Computed values

CoFeVO5 in P-1, #2 by r²SCAN+U -> calculated band gap 1.79 eV
OsInGa2 in P42/mnm, #136 by r2SCAN meta-GGA -> total magnetic moment per atom 0.00 μB per atom
chromium sulfide bromide in Pmmn, #59 by GGA-PBE -> highest magnetic moment on any atom 2.71 Bohr magnetons, magnetisation μ0M 0.45 T, lowest energy among non-FM spin configurations, referenced to FM 0.0 meV per magnetic atom; vs lab value: ordered moment = 3.09 μB (for Cr, at 1.8 K, by neutron diffraction, on a powder), saturation moment per atom = 0.9167 μB (orthorhombic layered van der Waals, single crystal, in a saturating field, magnetization)
WCoSi in Ama2, #40 by r2SCAN meta-GGA -> calculated density 12.52 g cm⁻³, decomposition energy ΔEd (compound minus competing phases) -67 meV/atom, E_coh per atom 6.17 eV/atom, DOS at the Fermi level 0.22 per eV per atom